DFT results

When LiHNb2O6 (R3) is calculated with PBE (remark: doubtful), the CBM effective mass is 1.83 mₑ.
We ran PBE on RuCoNiSi₆ (P3m1, no. 156) (1.5 GPa) and found that its volume is 13.6 Å3/atom.
We ran PET-OMAD-S (machine-learned potential) on lanthanum copper oxytelluride (P4/nmm, no. 129) (shear strain of +6.75% between the [110] and [001] directions) and found that its energy relative to the unstrained structure is -0.616 meV/atom and its τ is 0.788 GPa.
We ran PBE on cadmium monosulfide (P6₃mc, no. 186) and found that its orientationally averaged effective hole mass (harmonic average) is 0.318 mₑ. In the lab, CdS (wurtzite, P63mc) shows a hole mass of 0.8 m_e.
When TaNbW2S4Se4 (P-6m2) is calculated with GFN1-xTB (tight binding), the average DOS within approximately ±0.4 eV of the Fermi level is 0.552 states/eV per atom.
We ran PBEsol on Mg₂TiGeO₆ (R3, no. 146) (+3.6% (0001) biaxial strain) and found that its orientationally averaged effective hole mass (harmonic average) is 1.092 mₑ, its energy relative to the unstrained structure is 30.99 meV/atom and its half-trace of the in-plane stress tensor (compression negative) is 13.58 GPa.
When ordered PtGe₀.₂₅Si₀.₇₅ (Pm, no. 6) is calculated with PBEsol, the volume is 15.3 Å3/atom.
We ran PBE on HgZnGaBi2 (P2/m) and found that its average DOS within approximately ±0.2 eV of the Fermi level is 0.440 states/eV per atom.
When Fe3CuZn4 (Im-3m) is calculated with PET-OMat-S (machine-learned potential) (remark: not the ground state), the volume is 12.7 Å3/atom.
When Ba3ZrTi2O9 (Pmm2) is calculated with PBEsol, the unit-cell parameter a is 4.054 Å, the lattice constant b is 12.03 Å, the unit-cell edge length c is 4.127 Å, the density is 6.131 g cm⁻³, the ⟨dNN⟩ is 2.113 Å and the minimum first-shell distance around Ti is 1.829 Å.
We ran PET-OMat-S (machine-learned potential) on Na2PtI6 (Fm-3m) and found that its lowest zone-center optical phonon frequency (negative if imaginary) is -68.01 1/cm.
We ran MACE-MPA-0 (machine-learned potential) on ZnTe (F-43m) (+1.5% uniaxial strain along [110]) and found that its volume is 30.0 Å3/atom. When unstrained ZnTe (F-43m) is measured, the volume is 28.22 Å³/atom (diffraction).
When Li10CoSn3O12 (C2) is calculated with PBE+U, the volume is 9.9 Å3/atom.
We ran PBEsol on La₂Y₂Si₃ (P6̄m2, no. 187) and found that its unit-cell parameter a is 4.719 Å, its unit-cell edge length c is 11.05 Å, its density is 4.207 g cm⁻³ and its ⟨dNN⟩ is 2.755 Å.
We ran PBE on ScHf₄N₅ (I4/m, no. 87) and found that its unit-cell parameter a is 7.164 Å, its unit-cell edge length c is 4.521 Å, its density is 11.87 g cm⁻³, its ⟨dNN⟩ is 2.258 Å, its minimum first-shell distance around Hf is 2.258 Å and its longest Hf–X distance (X = first-shell neighbor) is 2.275 Å.
When cubic scandium sesquioxide (Ia3̄, no. 206) is calculated with PBE, the theoretical minimum direct energy gap is 3.871 eV. Experimentally, Sc2O3 (Ia-3) has a band gap of 6.0 eV (cubic).
When ordered Sn₀.₅Si₀.₅O₂ (P4̄2₁m, no. 113) is calculated with PBE, the unit-cell parameter a is 4.525 Å, the unit-cell edge length c is 5.975 Å, the density is 5.722 g cm⁻³, the ⟨dNN⟩ is 1.847 Å, the minimum first-shell distance around Si is 1.807 Å and the longest Si–X distance (X = first-shell neighbor) is 1.906 Å.
When ordered ZrSi₀.₅Ge₀.₅ (Pmmm, no. 47) is calculated with r2SCAN, the lowest zone-center optical phonon frequency (negative if imaginary) is 92.27 1/cm.
When ordered Sc₀.₅Al₀.₅N (P4/mmm, no. 123) is calculated with r2SCAN, the volume is 10.0 Å3/atom.
We ran PBEsol on α-anhydrous magnesium sulfate (remark: without LO-TO splitting) and found that its highest-frequency Γ mode without LO–TO splitting is 1183 1/cm. Experiment gives MgSO4 (Pnma) a highest zone-centre phonon of 1256 cm⁻¹ (powder, Raman spectroscopy).
When ordered In₀.₅Ga₀.₂₅Al₀.₂₅N (Pm, no. 6) (shear strain of +3.6% between the [001] and [010] directions) is calculated with PET-OMAD-S+D3(BJ) (machine-learned potential), the energy relative to the unstrained structure is 3.308 meV/atom and the τ is 2.339 GPa.
When InBN₂ (P3̄m1, no. 164) is calculated with LDA, the volume is 12.7 Å3/atom.
We ran GW (G0W0@PBE) on BaB₂SnO₆ (R3̄, no. 148) (same cell size and shape as BaB₂TiO₆) and found that its theoretical band gap is 6.75 eV.
We ran PBEsol on K₂AuF₄ (C2/m, no. 12) (initial symmetry P2/c) (remark: doubtful) and found that its average DOS within approximately ±0.4 eV of the Fermi level is 0.347 states/eV per atom.
We ran PW91 on B2AsSb (P3m1) (-1.6% biaxial strain in the (0001) plane) and found that its volume is 16.0 Å3/atom.
When TiGe (I4̄m2, no. 119) is calculated with PBE+SOC, the average DOS within approximately ±0.2 eV of the Fermi level is 0.384 states/eV per atom.
We ran PBE on PbZnTe₂ (P3m1, no. 156) and found that its CBM effective mass is 0.68 mₑ.
We ran PBE on SmRe3FeGe2 (Pnnm) and found that its volume is 16.8 Å3/atom.
When BaAl4 (I4/mmm) (+4.5% biaxial strain in the (001) plane) is calculated with LDA, the volume is 23.6 Å3/atom.
When NiZn (R3̄m, no. 166) (initially CuPt-type) is calculated with MACE-MPA-0 (machine-learned potential), the volume is 12.2 Å3/atom. In the lab, NiZn (Pm-3m) shows a volume of 12.30 Å³/atom (diffraction).
We ran PBE on Ti2VC2Si (P63mc) and found that its ΔHf is -0.78 eV per atom.
When B2 MnZn (Pm-3m) is calculated with optB88-vdW, the average DOS within approximately ±0.4 eV of the Fermi level is 0.680 states/eV per atom and the highest spin moment of any atom is 3.275 Bohr magnetons. When Mn0.50Zn0.50 (alloy, β1, CsCl type, Pm-3m) is measured, the ordered moment is 3.4 μB (for Mn, canted, total Mn moment, neutron diffraction).